First-principles data

At the AM05 level, CoAg3Au3In5 (P3m1) shows a magnetic moment of 0.13 μ_B/atom.
According to rVV10, 2H-VTe2 has a magnetic moment of 0.31 μ_B/atom.
According to PBEsol+SOC, NpSn3 (P4/mmm) (biaxial ε_∥ = +0.5%, (100) plane) has a magnetic moment of 0.00 μ_B/atom.
According to r²SCAN-L, TaMnPd6 (P4/mmm) (under an applied pressure of 10 GPa) has a magnetic moment of 0.57 μ_B/atom.
According to LDA, MnFe3PtNi3 (P-4m2) has a magnetic moment of 0.02 μ_B/atom.
According to r²SCAN, BaV3O8 (C2/m) (biaxial ε_∥ = +2%, (001) plane) has a magnetic moment of 0.08 μ_B/atom.
At the HSE06 level, β-RbCrCl3 (C2/m) shows a magnetic moment of 0.80 μ_B/atom.
At the LDA level, Ir2Co7Ni (P3m1) shows a magnetic moment of 1.14 μ_B/atom.
According to LDA, Sc2CrAuC (Cmmm) (120° spin spiral) has a magnetic moment of 0.00 μ_B/atom.
According to HSE06, Pd2Co3Pt2Ni (I-4m2) has a magnetic moment of 1.14 μ_B/atom.
At the optB86b-vdW level, PuSn2 (Cmmm) shows a magnetic moment of 0.00 μ_B/atom.
At the HSE06 level, KAc2OsSe6 (Fm-3m) shows a magnetic moment of 0.30 μ_B/atom.
According to LDA+SOC, NbCrIr6 (P4/mmm) has a magnetic moment of 0.14 μ_B/atom.
At the BEEF-vdW level, MnRu (Imma) shows a magnetic moment of 1.68 μ_B/atom.
At the PBEsol+SOC level, USn (R-3m) (+0.8% uniaxial strain parallel to [0001]) shows a magnetic moment of 0.90 μ_B/atom.
According to HSE06, Ni2AgCu5 (C2/m) (biaxial ε_∥ = +1%, (010) plane) has a magnetic moment of 0.19 μ_B/atom.
At the PBEsol level, Ir3Ni2 (R-3m) (remark: doubtful: two programs disagree under PBEsol) shows a magnetic moment of 0.09 μ_B/atom.
According to HSE06, CrCuPd6 (P4/mmm) (remark: not the ground state) has a magnetic moment of 0.27 μ_B/atom.
According to PBEsol, Fe3Pt4Cu (P4/mmm) has a magnetic moment of 1.22 μ_B/atom.
At the PBEsol level, Mn2Pt5Co (P3m1) (+3% biaxial strain in the (0001) plane, other dimensions held) shows a magnetic moment of 1.30 μ_B/atom.
According to r²SCAN, AuFeClBr3 (P1) has a magnetic moment of 0.00 μ_B/atom.
According to HSE06, Cs4IrS4 (C2/m) (uniaxial strain ∥ [100]: +3%, transverse dimensions constant) (remark: not the ground state) has a magnetic moment of 0.33 μ_B/atom.
At the HSE12s level, FeInO4 (I41md) (at the lattice parameters of FeAlO4) shows a magnetic moment of 0.00 μ_B/atom.
According to PBEsol, USn3 (P4/mmm) (biaxial ε_∥ = +1.5%, (110) plane) has a magnetic moment of 0.00 μ_B/atom.
At the HSE06 level, MnFe5CoGe (P2/m) (29% unlike-species pairs, P2/m ordering) shows a magnetic moment of 2.34 μ_B/atom.
According to r²SCAN, NaFeF6 (R-3) has a magnetic moment of 0.38 μ_B/atom.
At the LDA level, PdNi3 (I4/mmm) shows a magnetic moment of 0.57 μ_B/atom. In experiments on Ni0.75Pd0.25 (alloy, Fm-3m), the saturation moment per atom is 0.59 μB.
According to PBEsol, UAgAl (P63/mmc) has a magnetic moment of 0.92 μ_B/atom.
At the optB88-vdW level, VZr3Se5Te3 (P3m1) shows a magnetic moment of 0.11 μ_B/atom.
At the PBEsol level, Cs2CaMn2Te4 (C2/m) (remark: not the ground state) shows a magnetic moment of 1.11 μ_B/atom.
At the BLYP level, Co4Al3 (I4/mmm) shows a magnetic moment of 0.65 μ_B/atom.
At the SOGGA level, RuPt6Ni (P4/mmm) (at the lattice parameters of RuIr6Ni) (remark: doubtful) shows a magnetic moment of 0.08 μ_B/atom.